[PBEsol] Mg2Rh (C2/m): density of states within about 0.4 eV of the Fermi level = 0.338 states/eV per atom
[r²SCAN] Ba4RhAsBr2 (P2/m, monoclinic) (remark: doubtful): hole mass (harmonic mean over directions) = 1.405 m_e
[PET-OMAD-S+D3(BJ) (machine-learned potential)] selenium trioxide (SeO3) (Pnna, orthorhombic): volume = 10.3 Å³ per atom; vs lab value: SeO3 (P-421c): volume = 15.32 Å³/atom (diffraction)
[PET-OMAD-S (machine-learned potential)] Ba3MgSe4 (barium magnesium selenide) (Pm-3m, cubic): bulk modulus = 41 GPa
[LDA] VPd (P4/mmm) (remark: without LO-TO splitting): highest zone-center phonon = 245 cm⁻¹
[r²SCAN] SrZnP (C2/m) (remark: without LO-TO splitting): highest zone-center phonon = 259 cm⁻¹
[LDA] CdZnSeTe (Pmm2, orthorhombic): computed band gap = 0.31 eV
[PBEsol] RbSnAs (R3m): electron effective mass = 0.07 electron masses
[HSE06] chalcopyrite silver aluminium telluride, ε_[110] = +1.6%, uniaxial: computed band gap = 2.03 eV; vs lab value: unstrained AgAlTe2 (I-42d): band gap = 2.3 eV
[vdW-DF2] Sr3GeO4 (Amm2, orthorhombic): lowest optical phonon at the zone centre (negative if imaginary) = -236.0 cm⁻¹
[PBEsol] KNaSr2Br6 (potassium sodium strontium bromide) (R3, rhombohedral) (remark: without LO-TO splitting): highest zone-center phonon = 147 cm⁻¹
[PBEsol] Mg2PN3 (Cmc2_1, orthorhombic): computed smallest direct gap = 4.338 eV